[PBE] monoclinic N3NbTa2 [Cm, #8], under biaxial strain of +2% in the (001) plane, other dimensions fixed: density of states within about 0.2 eV of the Fermi energy = 0.048 states/eV per atom, strain-induced change in total energy = 20.91 meV/atom, mean biaxial stress (tension positive) = 14.45 GPa
[LAK] In3AlN4 [Pm], +3% biaxial strain in the (001) plane: calculated energy gap = 0.84 eV
[LDA] tetragonal barium metatitanate, (100) biaxial strain, ε = +1.5%: mean atomic volume = 12.5 Å³ per atom [observed: unstrained BaTiO3 (P4mm): volume 12.86 Å³/atom (diffraction)]
[PBE+D3(BJ)] In6Ga2Te3Se5 [Pm], -2% biaxial strain in the (001) plane: calculated energy gap = 0.28 eV
[GW (G₀W₀@PBE)] Al3SbAs2 [P3m1]: calculated smallest direct gap = 1.141 eV
[PBEsol] orthorhombic Ba3HfO9Ti2 [Amm2, #38], uniaxial [001] strain of -2.4%: calculated smallest direct gap = 2.617 eV
[PBE] orthorhombic CdGeNa2O4 [Pmm2, #25]: calculated energy gap = 0.00 eV
[PET-OMat-S (machine-learned potential)] rhombohedral Fe4Rh [R-3m, #166]: bulk elastic modulus = 122 GPa